First-principles data

rock-salt KCl [Fm-3m]; PBEsol; V/N 30.1 Å^3/atom; vs measured: volume = 31.08 Å³/atom (298 K, diffraction)
W3VS7Se [P3m1], Te substituting for Se, 1 in 4; MACE-MPA-0 (machine-learned potential) (remark: doubtful: it includes the strain energy of another functional's geometry); ΔE<sub>sub</sub> 0.81 eV
(100) Ge<sub>2</sub>NiPd<sub>2</sub>Ru surface [P4<sub>2</sub>/nmc], t<sub>film</sub> = 3.7 Å; HSE06; magnetic moment per atom 0.23 μB per atom
B<sub>4</sub>FeNb [P6/mmm], Ru<sub>Fe</sub> center, on 1 of 4 sublattice sites; HSE06; N(E) within ~0.4 eV of E<sub>F</sub> 0.224 states/eV per atom
alpha-As2Te3 [C2/m], Cr substituting for Te (site 3 of 3), 1 in 18; r2SCAN+D3(BJ); ⟨d⟩ from the doped site to its 3 NNs 2.678 Å; ΔV<sub>atom</sub>/V<sub>atom</sub> -3.155 %
ReSeTe, As<sub>Se</sub> center (site 1 of 2) in a sheet, on 1 of 12 sublattice sites; SCAN+rVV10 (remark: doubtful); work function Φ 4.92 eV
C<sub>3</sub>Ge<sub>2</sub>Si<sub>4</sub>Sn [P3m1], C<sub>Ge</sub> (q = 0) center (site 1 of 2), 30-atom host supercell; rev-vdW-DF2; N(E) within ~0.4 eV of E<sub>F</sub> 0.108 states/eV per atom
α-PbO2-type manganese(II) fluoride, H<sub>i</sub> (q = 0) center, 24-atom host supercell; HSE06; maximum host-atom displacement 0.423 Å
(010) Ge<sub>4</sub>MoRu surface [P2<sub>1</sub>/m], t<sub>film</sub> = 7.0 Å; rev-vdW-DF2 (remark: doubtful: it includes the strain energy of another functional's geometry); surface energy γ 1.50 J m-2
(010) CoFe<sub>2</sub>Pt<sub>3</sub> surface [Cmmm], t<sub>film</sub> = 5.7 Å; SevenNet-0 (machine-learned potential); surface energy γ 1.75 J m-2
Al<sub>2</sub>CaZn<sub>2</sub> [Cmme], Tl<sub>Al</sub> center (5-fold site), on 1 of 12 sublattice sites; r2SCAN+SOC; ΔE<sub>sub</sub> 0.20 eV
CoSb2F12 [P-1], sheet, 2 layers; PBEsol+DMFT; maximum dynamically screened moment of a d shell in the paramagnetic state 2.929 Bohr magnetons; maximum equal-time d-shell moment 2.942 Bohr magnetons
Ag<sub>3</sub>Pd<sub>2</sub>Pt [P-3m1], Pt<sub>Ag</sub> (q = 0) center, 36-atom host supercell; HSE06; N(E) within ~0.4 eV of E<sub>F</sub> 0.473 states/eV per atom
thortveitite-type manganese pyrovanadate; r2SCAN+rVV10 (remark: doubtful: it includes the strain energy of another functional's geometry); E<sub>form</sub> -2.46 eV atom⁻¹
trirutile O<sub>6</sub>Ta<sub>2</sub>V, Au<sub>Ta</sub> center, on 1 of 8 sublattice sites; MS1 (remark: not the ground state); net spin magnetisation per cell 8 Bohr magnetons; maximum local spin moment 1.871 Bohr magnetons
Ag<sub>3</sub>AuIn<sub>2</sub>Ni<sub>6</sub> [P3m1], Au<sub>i</sub> (q = 0) center, 36 atoms per supercell, pure elements as reference; AM05 (remark: doubtful: it includes the strain energy of another functional's geometry); energy of formation -0.75 eV
HfSe<sub>6</sub>VZr [R3]; HISS; calculated band gap E<sub>g</sub> 0.00 eV
(110) AgCu<sub>3</sub> surface [P4/mmm], t<sub>film</sub> = 9.5 Å; r2SCAN; surface energy γ 1.35 J m-2
Mg<sub>2</sub>N<sub>3</sub>P [Cmc2<sub>1</sub>], Y<sub>Mg</sub> center, on 1 of 16 sublattice sites; HISS (remark: doubtful: differences from other cells or methods may come from unequal k-meshes, smearings or other settings); maximum local spin moment 0.246 Bohr magnetons
(100) CaGa<sub>3</sub>Rh surface [I4mm], t<sub>film</sub> = 8.4 Å; HSE06; calculated band gap E<sub>g</sub> 0.00 eV
HfPdAu2 [Pmmn], (001) surface, 20.0 Å film; PBEsol; work function Φ 4.68 eV
Bi<sub>2</sub>Br<sub>5</sub>I [P1]; r2SCAN+D3(BJ); m<sub>e</sub>* 0.70 m_e
(100) AsGaInP surface [Pmm2], t<sub>film</sub> = 10.1 Å; r2SCAN; surface energy γ 0.66 J m-2
CoPdSi<sub>4</sub> [R-3m]; MACE-MPA-0 (machine-learned potential) (remark: without LO-TO splitting); ω<sub>max</sub>(Γ) 342 cm-1